DFT-PBEsol predicts that the (111) L12 Ni3Fe surface (space group Pm-3m) (6.0 Å thick layer) has a calculated bandgap energy of 0.00 eV.
PET-MAD-S 1.6 (machine-learned potential) predicts that GeSi3C3Sn (space group Cm) has a bulk modulus B_0 of 151 GPa.
DFT-r2SCAN gives the (11-20) HfZrCN surface (space group R3m) (6.5 Å thick layer) (remark: doubtful: it includes the strain energy of another functional's geometry) a γ_surf of 3.32 J/m².
WC predicts that S substituting for O in Zr3O (space group P6322) (1 in 6) has a density of electronic states g(E) within roughly 0.4 eV on either side of the Fermi level of 0.692 states/eV per atom.
DFT (LDA) gives VTaC2 (space group R-3m) a formation energy per atom of -0.56 eV per atom.
DFT-r2SCAN predicts that the (11-20) wurtzite aluminium antimonide surface (6.5 Å thick layer) (remark: doubtful: it includes the strain energy of another functional's geometry) has a γ_surf of 0.62 J/m².
DFT-PBEsol gives the (11-20) wurtzite zinc monosulfide surface (space group P63mc) (5.8 Å thick layer) (remark: doubtful: it includes the strain energy of another functional's geometry) a γ_surf of 0.59 J/m².
WC gives a slab model of the (0001) surface of Fe3Ni2 (~8 Å thick ({111} of the parent cubic lattice)) a density of electronic states g(E) within roughly 0.2 eV on either side of the Fermi level of 1.350 states/eV per atom, a spin polarization near the Fermi level of -66.90 % and a largest local magnetic moment (spin contribution) of 3.033 μ_B.
PET-MAD-S 1.6 (machine-learned potential) gives Al6P4SbAs (space group Cm) a G_H of 41.87 GPa, a Hill-averaged Young's modulus of 104.8 GPa, a highest zone-center phonon frequency of the computed cell of 429.2 cm⁻¹ and an Al3P2As–Al3P2Sb mixing energy (Imm2 endmembers as reference) of 8.707 meV atom⁻¹.
WC gives the (010) MnP-type nickel monogermanide surface (3.4 Å thick layer) a density of electronic states g(E) within roughly 0.4 eV on either side of the Fermi level of 0.711 states/eV per atom.
MACE-MPA-0 (machine-learned potential) gives PdSb2 (palladium diantimonide) (space group C2/c) a mean atomic volume of 26.0 Å³ per atom. Experiment gives PdSb2 (Pa-3) a volume of 22.45 Å³/atom (diffraction).
DFT-PBEsol predicts that the (11-20) surface of PtAu (space group P-6m2) (9.7 Å film) (remark: doubtful) has a density of electronic states g(E) within roughly 0.2 eV on either side of the Fermi level of 0.661 states/eV per atom.
DFT-PBEsol gives the (010) PtNiSi2 surface (space group Pmc21) (5.8 Å thick layer) a density of electronic states g(E) within roughly 0.2 eV on either side of the Fermi level of 0.639 states/eV per atom.
DFT-PBE gives ferroelectric LiNbO3 (space group R3c) a G_H of 55.19 GPa, a Hill-averaged Young's modulus of 140.5 GPa, an elastic stiffness constant C11 of 182.7 GPa, an elastic stiffness constant C12 of 57.78 GPa, an elastic stiffness constant C13 of 58.72 GPa and an elastic stiffness constant C33 of 213.9 GPa. Experiment gives it a shear modulus of 66.86 GPa (trigonal, single crystal, 298 K, Hill average of single-crystal constants, adiabatic, ultrasonic pulse), a Young's modulus of 170 GPa, a C11 of 203 GPa (single crystal, constant field), a C12 of 53 GPa (single crystal, constant field), a C13 of 75.1 GPa (trigonal ferroelectric, point group 3m, single crystal, 298 K, impedance spectroscopy resonance) and a C33 of 242 GPa (single crystal, 298 K).
DFT-PBEsol predicts that an O-on-N substitution (site 2 of 2) in beta-trisilicon tetranitride (site fraction 1/16) has a calculated largest E_g near the Fermi energy of 3.873 eV and a calculated energy separation between the highest filled and lowest empty states of 0.000 eV. In experiments on undoped Si3N4 (amorphous), the band gap is 5.0 eV (stoichiometric).
DFT-PBE gives the neutral Ag vacancy (site 1 of 2) in Ag2ReTcO8 (space group I-4) (periodic cell with 24 atoms) a net μ_spin per cell of 1 μ_B and a largest local magnetic moment (spin contribution) of 0.209 μ_B.